First-principles data

crystal  space group  system  functional  remark  result  observed
Y3Tl2Zn  P-3m1  -  DFT-PBEsol  -  ρ_calc 8.280 g/cm^3; mean NN distance 3.128 Å; lattice constant a 5.187 Å; cell parameter along the c axis 6.377 Å; average distance d_avg from Tl to the 8 nearest atoms 3.184 Å; average distance d_avg from Zn to the 8 nearest atoms 3.173 Å  -
La₂O₂Te  I4/mmm, No. 139  (001) in-plane biaxial strain of +1.5%  PET-OMAD-S (machine-learned potential)  -  volume per atom 22 Å^3/atom  unstrained La2O2Te (I4/mmm): volume 22.26 Å³/atom (diffraction)
TaRuRhCu  P4mm, No. 99  lattice fixed to that of TaRuRhAl  rev-vdW-DF2  -  DOS within ~0.2 eV of EF 0.512 states/eV per atom; avg. Fermi velocity vF 3.891 10⁵ m/s  -
LiCu2Al  Fm-3m  -  DFT-PBEsol  without LO-TO splitting  highest Γ-point phonon frequency 442 cm-1  -
PbGaSnH  P3m1, No. 156  -  DFT-PBEsol  -  lowest optical-branch frequency at the BZ center (negative for an imaginary mode) -44.84 cm-1  -
rocksalt HfN  Fm3̄m, No. 225  -  DFT-PBE  -  heat of formation -1.8 eV per atom  formation enthalpy -369.4 kJ/mol (NaCl type)
α-quartz SiO2  P3121  +3.6% uniaxial strain along [0001]  BKS (force field)  -  strain energy per atom 5.030 meV/atom; σ (uniaxial, tension positive) 3.465 GPa  -
L12 Ni3Ge  Pm-3m  -  DFT (LDA)  -  avg. Fermi velocity vF 1.495 10⁵ m/s  -
C54 TiSi₂  -  +1.5% [010] uniaxial strain, lateral dimensions fixed  DFT-PBEsol  -  DOS within ~0.2 eV of EF 0.367 states/eV per atom; direction-averaged Drude plasma frequency 5.138 eV; ⟨ρλ⟩ (orientational average) 12.06 10⁻¹⁶ Ω m²; strain energy per atom 3.110 meV/atom; σ (uniaxial, tension positive) 4.762 GPa  unstrained TiSi2 (Fddd): plasma energy 4.2 eV (Drude fit to optical constants)
α-NaFeO2-type NaInO₂  -  lattice fixed to that of CuInO₂  DFT-PBEsol  -  mean NN distance 1.980 Å; Na-site bond length averaged over the 2 nearest neighbours 1.931 Å  -
Li₂AlGaTe₄  I4̄, No. 82  -  DFT (LDA)  -  harmonic average of the effective mass of holes over crystal directions 0.368 m0; isotropic shear modulus μ (Hill approximation) 13.28 GPa; isotropic Young's modulus in the Voigt–Reuss–Hill (VRH) scheme 35.10 GPa; maximum zone-centre vibrational frequency of the computational cell 340.9 cm-1; mixing energy relative to LiGaTe₂ and LiAlTe₂ in the I4̄2d structure 0.712 meV/atom; νH 0.322  -
AuCd-type MoIr  -  -  DFT-PBEsol  -  K0 342 GPa  -